DFT results

When RbInO2 in R-3m is calculated with MACE-MPA-0 (machine-learned potential), the formation enthalpy is -1.63 eV per atom.

When wurtzite BP in P63mc is calculated with DFT-LDA, the average volume per atom is 11.3 A^3/atom. Measurements on BP (F-43m) find a volume of 11.77 Å³/atom (diffraction).

We ran DFT (PBEsol) on SrIn5Pd2 in Immm and found that its mean density of states in a window of roughly ±0.4 eV centred on E_F is 0.349 states/eV per atom, its Hill-averaged shear modulus G_H is 28.44 GPa, its Young's modulus (Voigt–Reuss–Hill average) is 74.77 GPa, its highest Γ-point phonon frequency of the simulation cell is 213.8 cm⁻¹, its Poisson's ratio ν_H in the Hill approximation is 0.314 and its longitudinal wave velocity of the polycrystalline aggregate is 3.651 km s⁻¹.

When Sr2ScSbO6 in R-3 is calculated with DFT (PBEsol), the ε_s is 24.5. In the lab, Sr2ScSbO6 (tetragonal) shows a static permittivity of 12.5 (at 1 MHz).

We ran B1WC on Pb2MgSnSe4 in P2/m, #10 (remark: doubtful: the k-points may have missed a band edge, or a crossing of bands) and found that its calculated E_g^dir is 0.468 eV.

When ordered In0.25Al0.75P0.5Sb0.25As0.25 in Amm2, #38 (under 4.5 GPa pressure) is calculated with HISS+SOC, the average volume per atom is 22.8 A^3/atom.

When ordered Ba0.5Sr0.5LaAg4 in Immm, #71 is calculated with DFT (PBEsol), the lowest zone-center optical phonon frequency (negative if imaginary) is 24.50 cm⁻¹.

When RbIrS2 in R-3m, #166 is calculated with PET-MAD-S 1.6 (machine-learned potential), the lowest zone-center optical phonon frequency (negative if imaginary) is 77.47 cm⁻¹.

We ran HSE06 hybrid DFT on niobium carbide in Pm-3m, #221 and found that its average volume per atom is 13.8 A^3/atom. When NbC (Fm-3m) is measured, the volume is 11.16 Å³/atom (diffraction).

We ran RS-DDH on scheelite-type calcium molybdate in I41/a, #88 ((001)-plane biaxial strain: +1%) and found that its calculated electronic band gap is 5.82 eV. In experiments on unstrained CaMoO4 (tetragonal scheelite, I41/a), the band gap is 3.79 eV (powder, UV-vis diffuse reflectance).

We ran WC on Ge5C in P3m1, #156 and found that its mean density of states in a window of roughly ±0.2 eV centred on E_F is 0.091 states/eV per atom.

When CoNi2Al in R-3m, #166 (with the lattice vectors of CoNi2Cu) is calculated with DFT (PBEsol), the magnetization M is 0.53 μB/atom.

When Co4Si in I4/m, #87 is calculated with r2SCAN meta-GGA (remark: without LO-TO splitting), the maximum zone-center phonon frequency (no LO-TO splitting) is 329 cm⁻¹.

We ran r²SCAN+D3(BJ)-ATM on Nb3C in Cmcm and found that its average volume per atom is 14.3 A^3/atom.

When antiperovskite Na3SeH is calculated with mBEEF, the average volume per atom is 17.7 A^3/atom.

When ordered GaP0.25As0.5Sb0.25 in I-4, #82 is calculated with r²SCAN+rVV10, the formation enthalpy is -0.37 eV per atom.

When YGaOSe2 in P4/nmm is calculated with AM05, the conduction-band effective mass is 0.77 mₑ.

We ran r2SCAN meta-GGA on zinc-blende ZnO (+3% strain applied along the [001] axis) and found that its average κ_L at 300 K is 53.80 W m-1 K-1, its phonon thermal conductivity κ_ph in the plane normal to c at 300 K is 52.59 W m-1 K-1, its κ_L,c(300 K) is 56.21 W m-1 K-1 and its average lattice thermal conductivity of the isotopically pure crystal at 300 K is 60.30 W m-1 K-1. When unstrained ZnO (P63mc) is measured, the thermal conductivity is 60 W/(m K) (ceramic, 298 K, 0.5% porosity) and the thermal conductivity is 54 W/(m K) (single crystal, along c, 300 K). When unstrained ZnO (wurtzite, P63mc) is measured, the thermal conductivity is 60 W/(m K) (in the basal plane).

When CsNaPH in P3m1, #156 is calculated with r2SCAN meta-GGA, the ε_s is 9.3.

When Al7As2Sb5 in R3m, #160 (+2% strain applied along the [11-20] axis) is calculated with DFT (PBEsol), the average volume per atom is 27.6 A^3/atom.

When Cs4AuBr3 in Cmmm, #65 is calculated with DFT (PBEsol), the incompressibility is 12 GPa.

We ran HSE06 hybrid DFT on fergusonite lanthanum niobate ((010)-plane biaxial strain: -2%) and found that its calculated electronic band gap is 5.31 eV. Experiment gives unstrained LaNbO4 (monoclinic fergusonite, C2/c) a band gap of 4.35 eV (powder, UV-vis diffuse reflectance).

When Li2Nb2Se3S in P3m1 is calculated with DFT-LDA (remark: without LO-TO splitting), the maximum zone-center phonon frequency (no LO-TO splitting) is 425 cm⁻¹.

When orthorhombic lanthanum tantalate ((100)-plane biaxial strain: -1.5%) is calculated with HSE06 hybrid DFT, the longest center-to-vertex distance in the La coordination polyhedron is 2.909 Å and the lattice strain perpendicular to the (100) planes is 0.738 %.

When LaAg3Ga in I4mm, #107 is calculated with DFT (PBEsol), the lowest zone-center optical phonon frequency (negative if imaginary) is 75.85 cm⁻¹, the phonon contribution to the basal-plane electrical resistivity at 300 K is 33.29 μΩ cm, the phonon-limited electrical resistivity ρ_c at 300 K is 30.27 μΩ cm, the EPC constant λ is 0.591 and the electron mean free path (EMFP) at 300 K is 4.080 nm.

When Ba2Ni2SnSbGe4 in Amm2 (on the lattice of Ba2Pt2SnSbGe4) is calculated with DFT (PBEsol), the mean density of states in a window of roughly ±0.2 eV centred on E_F is 0.384 states/eV per atom.

We ran HSEsol+SOC on CsKAuAs in Ama2 and found that its calculated electronic band gap is 1.56 eV.

We ran PBEsol+SOC on HfIr in P4/mmm, #123 (with the lattice vectors of NbIr) (remark: without LO-TO splitting) and found that its maximum zone-center phonon frequency (no LO-TO splitting) is 169 cm⁻¹.

We ran HSE06 hybrid DFT on IrN2 in P21/c (+1.2% biaxial strain in the (010) plane) and found that its calculated E_g^dir is 1.736 eV, its strain-induced change in total energy is 7.846 meV per atom and its average in-plane normal stress (+ tensile, − compressive) is 11.40 GPa.

We ran PET-OMat-S (machine-learned potential) on Zr2Pd3Si in R-3m, #166 and found that its formation enthalpy is -0.68 eV per atom.

When TaRhNiCu in I-4m2, #119 is calculated with optB88-vdW, the average volume per atom is 13.6 A^3/atom.

When Ba3Mg3AsP2H3 in R3, #146 is calculated with SG4, the hole effective mass (harmonic mean over directions) is 0.544 mₑ.